Benchmark for claudetite I (As2O3)

### Band gap
| source | value | notes |
|---|---|---|
| MS2 | 4.41 eV | calculated |
| HLE17, on the r2SCAN+rVV10 structure | 4.61 eV | calculated |
| rVV10 | 3.58 eV | calculated |
| vdW-DF2 | 3.68 eV | calculated |
| B3LYP | 5.37 eV | calculated |
| r2SCAN0, on the r2SCAN+rVV10 structure | 6.01 eV | calculated |
| PBE0 | 6.12 eV | calculated |
| revTPSS | 4.11 eV | calculated |
| PBEsol | 3.81 eV | calculated |
| LC-ωPBE, on the r2SCAN+rVV10 structure | 10.26 eV | calculated |
| HSE06 with spin-orbit coupling, on the r2SCAN+rVV10 structure | 5.01 eV | calculated |
| r2SCAN | 4.33 eV | calculated |
| HSE06 | 5.02 eV | calculated |
| LDA | 3.65 eV | calculated |
| lab | 4.0 eV | monoclinic |

### Formation energy
| source | value | notes |
|---|---|---|
| revTPSS | -1.18 eV/atom | calculated |
| MACE-MPA-0 (a learned potential that was trained on PBE), at its own relaxed structure and not DFT's | -1.15 eV/atom | calculated |
| LDA | -1.416 eV/atom | calculated |
| PBE0 | -1.207 eV/atom | calculated |
| r2SCAN+rVV10 | -1.3 eV/atom | calculated |
| LAK | -1.307 eV/atom | calculated |
| PBE | -1.192 eV/atom | calculated |
| HSE06 | -1.212 eV/atom | calculated |
| HSE06+D3 | -1.193 eV/atom | calculated |
| PET-OMATPES (a learned potential that was trained on r2SCAN), at its own relaxed structure and not DFT's | -1.245 eV/atom | calculated |
| optB86b-vdW | -1.284 eV/atom | calculated |
| r2SCAN | -1.258 eV/atom | calculated |
| r2SCAN+D3 | -1.278 eV/atom | calculated |
| PBEsol | -1.231 eV/atom | calculated |
| lab | -1309.6 kJ/mol for As4O6, or -1.3573 eV/atom | formation enthalpy, monoclinic, 298 K |

### Density
| source | value | notes |
|---|---|---|
| r2SCAN+D4 | 4.23 g/cm³ | calculated |
| HSE06+D3 | 4.31 g/cm³ | calculated |
| r2SCAN+rVV10 | 4.29 g/cm³ | calculated |
| PBE+D3(BJ) | 4.189 g/cm³ | calculated |
| LDA | 4.38 g/cm³ | calculated |
| lab | 4020 kg/m³, or 4.02 g/cm³ | monoclinic (claudetite II) |

### Cohesive energy
| source | value | notes |
|---|---|---|
| r2SCAN+rVV10 | 4.23 eV/atom | calculated |
| r2SCAN | 4.08 eV/atom | calculated |
| diffusion Monte Carlo, on the r2SCAN+rVV10 structure | 4.09 eV/atom | calculated |
| RPA, on the r2SCAN+rVV10 structure | 3.96 eV/atom | calculated |
| lab | 4.1007 eV per atom | claudetite, 0 K |

### Highest zone-center phonon (calculated without LO-TO splitting)
| source | value | notes |
|---|---|---|
| r2SCAN+D4 | 856 cm⁻¹ | calculated |
| r2SCAN+rVV10 | 854 cm⁻¹ | calculated |
| HSE06+D3 | 893 cm⁻¹ | calculated |
| lab | 814 cm⁻¹ | Raman |

### Volume
| source | value | notes |
|---|---|---|
| PBE0 | 18.2 Å³/atom | calculated |
| PBEsol | 15.68 Å³/atom | calculated |
| revTPSS | 16.74 Å³/atom | calculated |
| SCAN | 16.02 Å³/atom | calculated |
| MS2 | 16.72 Å³/atom | calculated |
| HSE06 | 18.26 Å³/atom | calculated |
| PBE | 18.96 Å³/atom | calculated |
| MACE-MPA-0 (a learned potential that was trained on PBE), at its own relaxed structure and not DFT's | 18.49 Å³/atom | calculated |
| PET-OMATPES (a learned potential that was trained on r2SCAN), at its own relaxed structure and not DFT's | 15.9 Å³/atom | calculated |
| HSE06+D3 | 15.25 Å³/atom | calculated |
| r2SCAN | 16.3 Å³/atom | calculated |
| optB86b-vdW | 15.63 Å³/atom | calculated |
| PBE+D3(BJ) | 15.68 Å³/atom | calculated |
| LDA | 14.26 Å³/atom | calculated |
| lab | 15.30 Å³/atom | diffraction |
| lab | 15.41 Å³/atom | diffraction |

### Bulk modulus
| source | value | notes |
|---|---|---|
| r2SCAN+D4 | 20 GPa | calculated |
| r2SCAN+rVV10 | 22 GPa | calculated |
| lab | 21 GPa | synchrotron powder diffraction in helium to 30 GPa |
| lab | 15.4 GPa | fitted together with its high-pressure forms, by compression |